ThCr2Si2-type LaCo2P2 in I4/mmm / PBE / calculated bandgap 0.00 eV [measured: band gap 0 eV (a metal, no gap)]
CaF2-type NiSi2(111), t_film = 9.4 Å / PBE / mean density of states in a window of roughly ±0.2 eV centred on E_F 0.349 states/eV per atom
HgTe(110) in F-43m, t_film = 13.8 Å / MS2 / calculated E_g^dir 0.423 eV [measured: bulk HgTe (zincblende, F-43m): band gap 0.0 eV (298 K, zero-gap, direct)]
In3GaTe4 in I422 / PET-MAD-S 1.6 (machine-learned potential) / cell volume per atom 32.2 A^3/atom
CdI2-type MgBr2, two-dimensional crystal, 3 monolayers / PBE+D3 / cleavage energy E_cl 0.27 J/m2
TiSiO4(010) in Cmmm, t_film = 12.7 Å / rSCAN (remark: doubtful: it includes the strain energy of another functional's geometry) / surface energy 1.20 J/m2
InGaBAl3P6 in Cm / PET-OMat-S (machine-learned potential) / cell volume per atom 20.0 A^3/atom
orthorhombic PtGe(010), t_film = 5.5 Å / PBEsol / average distance from each atom to its closest neighbor 2.458 Å / film thickness measured between the outermost atomic centers 3.732 Å / shortest interatomic contact 2.435 Å
SiGe3N4O2 in P1 / MACE-MPA-0+D3(BJ) (machine-learned potential) / cell volume per atom 13.4 A^3/atom
Ga2AsSb in R3m, neutral antisite arsenic on the antimony sublattice (As_Sb) (site 1 of 2), 32 atoms per supercell, pure elements as reference / PET-OMAD-S (machine-learned potential) / defect formation energy -0.40 eV
WTe2 in Pmn21, sheet, 1 layer / PBE / electron work function 4.38 eV [measured: WTe2 (Pmn21): work function 4.9 eV ((001) face, laser ARPES)]
CuPt-type InAlP2(11-20), t_film = 8.1 Å / PBEsol / valence band maximum below the vacuum level 5.55 eV